Crystal  Space group  Case  Theory  Result  experiment
CdZn2Se2Te  No. 156  -  SevenNet-l3i5 (machine-learned potential)  bulk modulus 47 GPa  -
Au  Fm-3m  +1.5% biaxial strain in the (111) plane  rSCAN  volume 17.9 Å³/atom  unstrained Au (Fm-3m): volume 16.96 Å³/atom (diffraction)